First-principles data

Crystal	Symmetry	lab value	Functional	Volume [A^3/atom]
Mg1 Pb1 S1 Se1	R3m, rhombohedral	-	DFT-PBEsol	22.9
thorite (ThSiO4)	-	volume = 13.39 Å³/atom (diffraction)	MACE-MPA-0 (machine-learned potential)	13.8
CoAl	C2/m	-	DFT-PBEsol	11.6
Mg2Cd3HgTe6	C2	-	PBE+D3	34.0